Computed values

| formula | symmetry | method | remark | top zone-centre optical mode [cm^-1] | observed |
|---|---|---|---|---|---|
| ZnWO4 | P2/c, no. 13 | RPBE | it relaxed far from the starting structure; without LO-TO splitting | 868 | highest zone-centre phonon = 908 cm⁻¹ (wolframite, monoclinic, powder, 300 K, Raman scattering) |